| compound | space group | system | method | calculated smallest direct gap [eV] | experiment |
|---|---|---|---|---|---|
| HfZrGe2O8 | P2 | -0.5% biaxial strain in the (100) plane | DFT (r2SCAN) | 4.340 | - |
| AlInGa2S6 | R3, #146 | +2.4% (0001) biaxial strain | r²SCANh | 2.092 | - |
| CaBi2SnO6 | R-3 | +1.5% biaxial strain in the (0001) plane, other dimensions held | PBE+D3(BJ) | 2.507 | - |
| In2AlN3 | P3m1, #156 | (0001) biaxial strain, ε∥ = +2%, ε⊥ = 0 | HSE06@PBE | 1.139 | - |
| ordered Ga1.5Al0.5O3 | R3, #146 | - | HSE06@PBE | 5.351 | Ga1.5Al0.5O3 (alloy, monoclinic beta, C2/m): band gap 5.15 eV (film, XPS energy loss onset) |
| GaP (gallium monophosphide) | R-3m, #166 | +2% (11-20) biaxial strain | GW (G₀W₀@PBE) | 1.788 | unstrained GaP (F-43m): smallest direct gap 2.77 eV (298 K, spectroscopic ellipsometry) |
| Zn8S7Se | P3m1 | - | HSE06@PBE | 2.754 | - |
| α-trisilicon tetranitride | P31c, #159 | +0.8% axial strain in the [11-20] direction | PBE0@PBE | 6.759 | unstrained Si3N4 (P31c): optical gap 5.6 eV (powder, diffuse reflectance edge) |
| Cu2WS2Se2 | P2, #3 | +4.5% axial strain in the [010] direction | rev-vdW-DF2 | 1.433 | - |
| Ga5InN6 | P3m1 | +1% biaxial strain in the (0001) plane | PBE+D3 | 0.921 | - |
| Ag2PbGeSe4 | Ama2 | - | HSE06@PBE | 1.862 | - |
| Ga2AlAsSb2 | Imm2, #44 | -3% (001) biaxial strain | PBE0@PBE | 1.597 | - |
| KMgH3 | Pm-3m | +1.5% biaxial strain in the (001) plane | HSEsol | 5.690 | - |
| W3MoS6Se2 | Imm2, #44 | -2% (010) biaxial strain | GFN1-xTB (tight binding) | 1.323 | - |
| ordered Mg0.5Zn0.5Se | Cm, #8 | +1.2% axial strain in the [001] direction | DFT (PBE) | 1.815 | - |
| Ruddlesden-Popper distrontium titanate | - | (110) biaxial strain, ε∥ = +2%, ε⊥ = 0 | DFT (PBE) | 2.091 | - |